GeBi2Te4, isolated sheet by DFT-PBEsol -> lattice constant a 4.256 Å, thickness d from the bottommost to the topmost atom 11.11 Å
TaNbVN3 (space group No. 156) by DFT-PBEsol -> lattice constant a 2.873 Å, c 8.355 Å
TaNb6C7 (space group R-3m) by DFT-PBE -> lattice constant a 3.170 Å, c 54.39 Å
Hf2N2O (space group No. 8) by DFT-PBEsol -> lattice constant a 13.46 Å, lattice parameter b 3.241 Å, c 8.112 Å, ρ 11.46 g/cm^3, average nearest-neighbor distance 2.098 Å, β (conventional cell) 99.97 deg
Ge2Si4C (space group No. 8), Ga atom occupying a Ge lattice site (next to 2 Ge and 2 Si), 8.33% Ga substitution by DFT (LDA) -> lattice constant a 12.16 Å, lattice parameter b 3.594 Å, c 10.99 Å, mean dopant–neighbour distance over the 4 closest atoms 2.342 Å, lattice volume change on a per-atom basis -0.112 %
MgZnO2 (space group No. 156), N atom occupying an O lattice site (site 7 of 8), 4.17% N substitution by DFT (LDA) -> lattice constant a 3.229 Å, c 20.32 Å, mean dopant–neighbour distance over the 4 closest atoms 1.941 Å, lattice volume change on a per-atom basis 0.061 %
Ga4P3As (space group No. 25), Sn atom occupying a Ga lattice site (next to 4 P), 6.25% Sn substitution by DFT (LDA) -> lattice constant a 3.888 Å, lattice parameter b 7.746 Å, c 5.475 Å, mean dopant–neighbour distance over the 4 closest atoms 2.519 Å, lattice volume change on a per-atom basis 1.986 %
rock-salt zirconium nitride by DFT-PBE -> lattice constant a 4.595 Å, ρ 7.206 g/cm^3, average nearest-neighbor distance 2.297 Å, avg. distance from N to its 6 NNs 2.297 Å [lab value: a = 4.61 Å (rock salt), density 7.35 g/cm³ (cubic, theoretical density)]
GaB5As6 (space group No. 25) by DFT-r2SCAN -> lattice constant a 3.473 Å, lattice parameter b 10.50 Å, c 4.945 Å
FeB-type titanium monoboride by DFT-PBEsol -> lattice constant a 6.061 Å, lattice parameter b 3.034 Å, c 4.526 Å, ρ 4.684 g/cm^3, average nearest-neighbor distance 2.070 Å, shortest nearest-neighbor distance 1.805 Å [lab value: a = 6.12, b = 3.06, c = 4.56 Å (diffraction, on the paper's own axes), density 4.5 g/cm³]
Mg2CdZn2O5 (space group R3m), Fe substituting for Zn (site 2 of 2), 25% Fe by DFT-r2SCAN -> lattice constant a 3.269 Å, c 41.03 Å, lattice volume change on a per-atom basis 0.055 %
CsNa2BO3 (space group Pmmn) by DFT-PBE -> lattice constant a 5.856 Å, lattice parameter b 6.322 Å, c 5.674 Å, ρ 3.757 g/cm^3, average nearest-neighbor distance 1.911 Å, shortest nearest-neighbor distance 1.392 Å [lab value: a = 6.263, b = 5.797, c = 5.601 Å (single crystal, single-crystal four-circle diffraction, on the paper's own axes)]
Hf2Zr2C3N (space group C2/m), under +0.8% of biaxial strain in the (10-10) plane (on the ordered crystal's own axes) by DFT-PBE -> lattice constant a 5.681 Å, lattice parameter b 3.320 Å, c 10.98 Å
WMoO6 (space group No. 103) by DFT-PBEsol -> lattice constant a 5.212 Å, c 7.933 Å, ρ 5.791 g/cm^3, average nearest-neighbor distance 1.817 Å, avg. distance from W to its 5 NNs 1.875 Å
aluminum by DFT-PBEsol -> lattice constant a 4.020 Å, ρ 2.758 g/cm^3, average nearest-neighbor distance 2.843 Å, avg. distance from Al to its 12 NNs 2.843 Å [lab value: a = 4.041 Å, density 2698 kg/m³, or 2.698 g/cm³ (293 K)]
In3GaS6 (space group No. 146), Hg atom occupying an In lattice site (site 3 of 3), 1 out of 9 by DFT-PBEsol -> lattice constant a 6.460 Å, c 17.39 Å, mean dopant–neighbour distance over the 6 closest atoms 2.700 Å, lattice volume change on a per-atom basis 0.336 %
zinc orthostannate (space group No. 55) by DFT-r2SCAN -> lattice constant a 5.198 Å, lattice parameter b 9.592 Å, c 3.259 Å, ρ 6.407 g/cm^3, average nearest-neighbor distance 1.957 Å, shortest nearest-neighbor distance 1.933 Å [lab value: Zn2SnO4 (spinel, Fd-3m): density 6.393 g/cm³ (X-ray density)]
K2TaNbO6 (space group No. 225), Hg atom occupying a K lattice site, 1 out of 6 by DFT-PBE -> lattice constant a 8.060 Å, mean dopant–neighbour distance over the 12 closest atoms 2.872 Å, lattice volume change on a per-atom basis 0.193 %
Cd8S4Se3Te (space group Pm), P substituting for Se (site 1 of 3), 1 in 6 by DFT-PBE -> lattice constant a 7.494 Å, lattice parameter b 4.250 Å, c 14.40 Å, mean dopant–neighbour distance over the 4 closest atoms 2.520 Å, lattice volume change on a per-atom basis -1.047 %
MgCdSn2O6 (space group R3), Au substituting for Mg, 1 in 4 by DFT-PBEsol -> lattice constant a 5.431 Å, c 14.60 Å, mean dopant–neighbour distance over the 6 closest atoms 2.297 Å, lattice volume change on a per-atom basis 2.383 %
TiSnS4 (space group No. 156) by PBE+D3(BJ) -> lattice constant a 3.530 Å, c 11.48 Å
AgPS3 (space group No. 12) by DFT-PBE -> lattice constant a 10.96 Å, lattice parameter b 7.300 Å, c 7.754 Å, ρ 3.081 g/cm^3, average nearest-neighbor distance 2.162 Å, β (conventional cell) 125.2 deg [lab value: a = 11.21, b = 6.998 Å (X-ray diffraction, on the paper's own axes)]
TiTaAlC (space group No. 164) by DFT-PBE -> lattice constant a 3.080 Å, c 13.86 Å, ρ 7.810 g/cm^3, average nearest-neighbor distance 2.330 Å, shortest nearest-neighbor distance 2.114 Å
YInN2 (space group P-3m1) by DFT-r2SCAN -> lattice constant a 3.398 Å, c 16.40 Å
MgNi4S8 (space group No. 166) by DFT-PBE -> lattice constant a 6.745 Å, c 17.98 Å
wurtzite InN (space group P63mc), Sn substituting for In, 12.5% Sn by DFT-PBE -> lattice constant a 3.575 Å, c 5.814 Å, mean dopant–neighbour distance over the 4 closest atoms 2.130 Å, lattice volume change on a per-atom basis 0.758 %
Fe2Ni2B3 (space group C2/c), P substituting for B (10-fold site), 8.33% P by DFT-PBEsol -> lattice constant a 6.428 Å, lattice parameter b 4.810 Å, c 7.848 Å, mean dopant–neighbour distance over the 10 closest atoms 2.241 Å, lattice volume change on a per-atom basis 2.428 %
HgZnO2 (space group No. 156) by DFT-PBE -> lattice constant a 3.404 Å, c 5.954 Å, ρ 8.284 g/cm^3, average nearest-neighbor distance 2.042 Å, shortest nearest-neighbor distance 1.936 Å
WSSe (space group Imm2) by PBE+D3(BJ) -> lattice constant a 3.217 Å, lattice parameter b 25.04 Å, c 5.560 Å, ρ 8.744 g/cm^3, average nearest-neighbor distance 2.447 Å, mean interlayer spacing ⟨d⟩ 6.261 Å
PdNb2S6 (space group No. 12) by PBE+D3(BJ) -> lattice constant a 11.55 Å, lattice parameter b 3.233 Å, c 9.797 Å, ρ 4.847 g/cm^3, average nearest-neighbor distance 2.398 Å, β (conventional cell) 114.8 deg
W4Mo (space group Fmmm) by DFT-PBE -> lattice constant a 3.180 Å, lattice parameter b 4.494 Å, c 22.52 Å, ρ 17.16 g/cm^3, average nearest-neighbor distance 2.752 Å, shortest nearest-neighbor distance 2.751 Å
Pt6Au5Zn (space group No. 187), Ag atom occupying an Au lattice site (site 2 of 3), 6.67% Ag substitution by DFT-PBEsol -> lattice constant a 2.783 Å, c 27.97 Å, mean dopant–neighbour distance over the 12 closest atoms 2.824 Å, lattice volume change on a per-atom basis -0.116 %